First-principles data

We ran r2SCAN meta-GGA on Mg4Pt2Ag (R-3m) and found that its formation energy is -0.66 eV/atom.
We ran r2SCAN meta-GGA on β-dichromium nitride and found that its volume is 9.5 Å³/atom. In the lab, it shows a volume of 9.97 Å³/atom (diffraction).
When Ti6NiAl (Pm-3) (under biaxial strain of +1% in the (001) plane) is calculated with GGA-PBEsol, the density of states within about 0.2 eV of the Fermi level is 1.372 states/eV per atom, the energy relative to the unstrained cell is 2.023 meV/atom and the mean in-plane stress, positive in tension is 2.114 GPa.
We ran PET-OMAD-S (machine-learned potential) on NaBaHgBi (F-43m) (under biaxial strain of +1% in the (111) plane) and found that its energy relative to the unstrained cell is 0.914 meV/atom and its mean in-plane stress, positive in tension is 0.437 GPa.